With PET-OMat-S (machine-learned potential), we obtain for the (10-10) surface of MnCoS2 [P-3m1] (11.3 Å film) a surface energy γ of 0.53 J m⁻².
Calculations on the (001) surface of FeB-type MnB [Pnma] (4.1 Å film) with DFT-r2SCAN yield an average DOS within approximately ±0.2 eV of the Fermi level of 0.583 states/eV per atom, a spin polarization around the Fermi energy of -48.03 % and a largest atomic spin magnetic moment of 3.449 μ_B.
Calculations on the (100) surface of orthorhombic NiGe [Pnma] (7.9 Å film) with PET-OMat-S (machine-learned potential) yield a surface energy γ of 1.63 J m⁻².
Calculations on the point defect Ce_La in hexagonal La2O3 [#164] (substitution level 1/12) with LAK yield a net magnetic moment of the simulation cell (spin only) of 1 μ_B and a largest atomic spin magnetic moment of 0.963 μ_B.
Calculations on the (010) surface of PtPdGeSi [P21/m] (5.4 Å film) with DFT-PBEsol yield a workfunction of 4.71 eV.
With DFT-PBE, we obtain for the (110) surface of L10 NiFe [P4/mmm] (8.9 Å film) a workfunction of 4.56 eV.
In experiments on GaAl3O6 (alloy, R-3c), the band gap is 7.88 eV (film, XPS energy-loss onset). Calculations on the point defect H_i^{0} in GaAl3O6 [#146] (40-atom supercell) with DFT-r2SCAN yield a calculated largest eigenvalue gap in the neighborhood of the Fermi level of 5.101 eV and a calculated energy of the lowest unoccupied state relative to the highest occupied state of 0.000 eV.
Calculations on NiCuAl [#44] with DFT-PBE yield an atomic volume of 12.2 Å³ per atom.
With LAK, we obtain for the point defect Ga_Se^{0} (3-fold site) in lacunar spinel GaTa4Se8 (26-atom supercell) an average DOS within approximately ±0.4 eV of the Fermi level of 0.272 states/eV per atom.
Calculations on the point defect Cd_Ga in GaAlP2 [#31] (25% Cd-doped, under +1.5% (001) epitaxial strain) with DFT-PBEsol yield a lattice constant a of 3.916 Å, a lattice constant b of 7.831 Å, a lattice parameter c of 5.477 Å, an average of the 4 shortest interatomic distances from the doping site of 2.506 Å and a ΔV/V (per-atom volumes) of 1.956 %.
With DFT-PBE, we obtain for Ti3Co2NiGe3 [#38] a mass density of 7.156 g/cm^3, a mean nearest-neighbor separation of 2.470 Å, a lattice constant a of 3.739 Å, a lattice constant b of 10.70 Å, a lattice parameter c of 6.241 Å and an average distance from Ge to its 9 nearest neighbors of 2.531 Å.
Calculations on a 2D sheet of SnPb3O4 [#107] (2 layers thick) with rVV10 yield a mean nearest-neighbor separation of 2.294 Å, a thickness between the outermost atoms of 7.579 Å and an average interlayer spacing of 5.105 Å.